Benchmark for C6H6AgN3O5 (P-1)

### Volume
| source | value | notes |
|---|---|---|
| lab | 9.90 Å³/atom | 173 K, diffraction |
| r²SCAN+rVV10 | 9.42 Å³/atom | calculated |